| Formula | Space group | Case | observed | Method | Remark | Result |
|---|---|---|---|---|---|---|
| TiCuZnAl | Pmmm | - | - | rSCAN | - | density of electronic states g(E) within roughly 0.2 eV on either side of the Fermi level 0.639 states/eV per atom; avg. Fermi velocity v_F 3.864 10⁵ m/s |
| beryllium lead sulfide Be2PbS3 | P-3m1, #164 | - | - | GGA-PBEsol | - | density of electronic states g(E) within roughly 0.2 eV on either side of the Fermi level 0.124 states/eV per atom; isotropic shear modulus μ (Hill approximation) 39.94 GPa; E_VRH 104.4 GPa; elastic stiffness constant C11 132.0 GPa; elastic stiffness constant C12 67.68 GPa; elastic stiffness constant C13 55.69 GPa |
| barium manganese antimonide BaMn2Sb2 | I4/mmm, #139 | +2% strain applied along the [100] axis | unstrained BaMn2Sb2 (tetragonal ThCr2Si2-type, I4/mmm): ordered moment 3.83 μB (single crystal, for Mn, 6 K, single-crystal neutron diffraction) | GGA-PBEsol | not the ground state | density of electronic states g(E) within roughly 0.2 eV on either side of the Fermi level 0.874 states/eV per atom; spin polarization P close to the Fermi level -43.25 %; largest atomic spin magnetic moment 3.476 μB; E_strain 1.672 meV atom⁻¹; uniaxial stress σ (positive in tension) 1.115 GPa |
| PtSeTe | P-3m1, #164 | -2.25% strain applied along the [1-100] axis | - | GGA-PBEsol | - | density of electronic states g(E) within roughly 0.2 eV on either side of the Fermi level 0.410 states/eV per atom |